| Formula | Space group | System | Method | Remark | Cell volume per atom [A^3/atom] | lab value |
|---|---|---|---|---|---|---|
| face-centered cubic iridium | - | +3% biaxial strain in the (110) plane | rMS-RPBEl | - | 14.6 | unstrained Ir (Fm-3m): volume = 14.15 Å³/atom (diffraction) |
| Ag₃Al₅ | Cm | - | HSE06 hybrid DFT | - | 16.6 | - |
| Pd₅Au₂Cu | I4/mmm | - | EAM (force field) | - | 15.0 | - |
| TiNiSi₃ | Cmmm | - | PET-OMat-S (machine-learned potential) | - | 14.3 | - |
| diniobium pentoxide | P1̄ | at 8 GPa | rev-vdW-DF2 | - | 10.8 | Nb2O5 (C2/c) at ambient pressure: volume = 11.91 Å³/atom (diffraction) |
| HfNi₂Si₂ | I4/mmm | -1% uniaxial strain along [110] | r2SCAN meta-GGA | - | 13.3 | - |
| LaTlSe₂ | R3̄m | - | optB88-vdW | - | 32.7 | - |
| Ba2ZnO3 | P-3m1 | - | rigid-ion Morse (force field) | doubtful: it relaxed to a cell whose proportions differ from the given one's by over 8% | 16.2 | Ba2ZnO3 (C2/c): volume = 17.36 Å³/atom (diffraction) |
| V₃Ag | Pm3̄m | - | DFT-LDA | - | 13.6 | - |
| PbSi₂Ge₃ | F222 | - | PET-MAD-S 1.6 (machine-learned potential) | - | 24.6 | - |
| beryllium selenide | P3̄m1 | - | rev-vdW-DF2 | - | 18.4 | - |
| RuCoSi | P4/nmm | - | mBEEF | doubtful | 11.8 | - |
| Ba2Sb2O7 | C2/m | - | MACE-MPA-0 (machine-learned potential) | - | 20.8 | - |
| Ir₃Pt₂Ag | Cm | - | SevenNet-0 (machine-learned potential) | - | 15.5 | - |
| Fe3NiSi4 | R3 | - | DFT (PBEsol) | - | 10.8 | - |
| Cu₂ZnBr₂I₂ | P1 | - | DFT (PBEsol) | - | 27.1 | - |
| MgHCl | P6₃/mmc | +2.25% biaxial strain in the (11-20) plane | r2SCAN meta-GGA | - | 19.9 | - |
| LiAgCu₄Ga₂S₈ | Amm2 | +2% biaxial strain in the (010) plane | r2SCAN meta-GGA | - | 19.2 | - |
| Ir₂Cu₄Al₉ | P3̄m1 | - | DFT (PBEsol) | - | 15.0 | - |
| C₂₂H₂₅Br₂NO₂S₂Pb | P1̄ | - | HSE06+D3(BJ) | doubtful: the cell isn't fully relaxed | 11.6 | - |
| Sc₂Cu₂GeSiSb₂ | P4̄m2 | - | r2SCAN meta-GGA | - | 18.4 | - |
| Zr₆CBi | R3̄ | - | r2SCAN meta-GGA | - | 21.4 | - |
| WTaCo₃Ir | R3m | - | HSE12 | - | 13.0 | - |
| Al₂SnTe | I4̄2d | - | HSE06 hybrid DFT | - | 30.3 | - |